First-principles data

| crystal | space group | system | method | remark | result | lab value |
|---|---|---|---|---|---|---|
| SnGe4CSi14 | P1 | - | PBE | - | bulk modulus K 84 GPa | - |
| In$_{2}$Ga$_{4}$PSbAs$_{4}$ | Pm | - | SevenNet-l3i5 (machine-learned potential) | - | bulk modulus K 53 GPa | - |
| ZrTiN$_{2}$ | Pmmn | (010) surface, 8.9 Å thick film | PBE | - | surface energy 1.3 J/m^2 | - |
| BaZrO$_{3}$ | I4/mcm | N on the O site (6-fold site), doped with 8.33% nitrogen | r²SCAN | - | unit-cell parameter a 5.938 Å; c 8.527 Å; mean dopant-site bond length (CN = 2) 2.171 Å; per-atom volume change ΔV/V$_{0}$ 1.036 % | - |
| CuS$_{2}$ | Pnnm | - | PET-OMAD-S (machine-learned potential) | - | ΔE$_{f}$ -0.2 eV atom⁻¹ | - |
| Sc$_{6}$Ga$_{2}$CN$_{7}$ | Cm | near configuration | HSE06 | doubtful: the cells may differ in a second way, such as a distortion that only some of them made, so their differences needn't come from the stated change | computed widest band gap in the vicinity of the Fermi level 1.058 eV; computed energy of the lowest unoccupied state relative to the highest occupied state 1.058 eV | - |
| Mg2PBr | Cm | under -3% of biaxial strain in the (11-20) plane (on the ordered crystal's own axes) | PBE | - | unit-cell parameter a 7.197 Å; b-axis lattice constant 4.373 Å; c 7.330 Å | - |
| Ga$_{2}$AlN$_{2}$As | P3m1 | Si on the N site (next to 4 Ga), site fraction 1/8 | rSCAN | doubtful: it includes the strain energy of another functional's geometry | energy of substitution 1.9 eV | - |
| InGaN$_{2}$ | Pmn2$_{1}$ | (100) surface, 10.2 Å thick film | PBE | - | average nearest-neighbor distance ⟨d$_{NN}$⟩ 1.979 Å; film thickness measured between the outermost atomic centers 8.848 Å; closest atom–atom distance 1.855 Å | - |
| YAl$_{2}$N$_{3}$ | Cmc2$_{1}$ | (110) surface, 15.0 Å thick film | PBEsol | - | ionisation energy 3.8 eV | - |
| Sc2Ge2Te5 | P-3m1 | - | HSE06 | - | computed widest band gap in the vicinity of the Fermi level 1.034 eV; computed energy of the lowest unoccupied state relative to the highest occupied state 1.034 eV | - |
| NbP | I41md | (110) surface, 3.5 Å film | rSCAN | doubtful: it includes the strain energy of another functional's geometry | surface energy 2.2 J/m^2 | - |
| WMo2VS8 | Imm2 | neutral S-on-Mo antisite, 24-atom cell, from the pure elements | PBE+D3(BJ) | - | defect formation energy 6.3 eV | - |
| CaCuAlSb$_{2}$ | P3m1 | (11$\bar{2}$0) surface, 8.8 Å thick film | PBEsol | - | average nearest-neighbor distance ⟨d$_{NN}$⟩ 2.689 Å; film thickness measured between the outermost atomic centers 7.258 Å; closest atom–atom distance 2.522 Å | - |
| GaAlSb$_{2}$ | R3m | (11$\bar{2}$0) surface, 6.6 Å thick film | HSE06@PBE | - | ionisation energy 5.0 eV | - |
| C15 CaPt$_{2}$ | Fd$\bar{3}$m | In on the Pt site, site fraction 1/16 | r²SCAN | - | N(E) within ~0.4 eV of E$_{F}$ 0.508 states/eV per atom | - |
| Ge3Si7 | C2 | neutral Ge vacancy (site 2 of 2), 40-atom cell, Ge-rich | MACE-MPA-0 (machine-learned potential) | - | defect formation energy 2.6 eV | - |
| TaNbCo$_{4}$ | F$\bar{4}$3m | Mn on the Co site, site fraction 1/16 | TPSS | doubtful | total spin magnetic moment of the cell 6.626 Bohr magnetons | - |
| WSeTe | P6$_{3}$mc | nanosheet, number of layers: 2 | HSE06@PBE | doubtful | electron affinity χ 4.1 eV | - |
| M'-YTaO$_{4}$ | - | (010) surface, 16.3 Å thick film | LDA | - | ionisation energy 7.7 eV | - |
| HfTi3CN | Amm2 | neutral Hf vacancy, 24-atom cell | PBEsol | - | N(E) within ~0.4 eV of E$_{F}$ 0.686 states/eV per atom | - |
| CdHgSSe | P3m1 | - | MACE-MPA-0 (machine-learned potential) | - | wavenumber of the lowest-lying optical phonon at the Brillouin zone centre (negative if imaginary) 30.72 cm⁻¹ | - |
| 2H-SnS$_{2}$ | - | nanosheet, number of layers: 2 | r²SCAN+rVV10 | - | computed lowest direct bandgap 2.054 eV | bulk SnS2 (P-3m1): smallest direct gap = 2.88 eV (optical measurement) |
| Ga4Te2SeS | P3m1 | - | PET-OMat-S+D3(BJ) (machine-learned potential) | - | volume per atom 26 A^3/atom | - |